## Ag3BO3 (space group R-3c), (0001) biaxial strain, ε = +1.5%
DFT-PBE results
cell volume per atom: 14.3 Å³ per atom
experiment: unstrained Ag3BO3 (R-3c): volume 13.59 Å³/atom (diffraction)

## Mn2CoNiSb2 (space group R3m)
DFT-PBEsol results
enthalpy of formation: -0.14 eV per atom

## B2 RhAl (space group Pm-3m), at 12 GPa
PET-OMAD-S (machine-learned potential) results
cell volume per atom: 12.4 Å³ per atom

## MoSeTe, 2D form, in-plane ε_xx = ε_yy = +2.4%
DFT-r2SCAN results
strain energy: 14.70 meV per atom
average in-plane stress (tensile positive): 2.755 N/m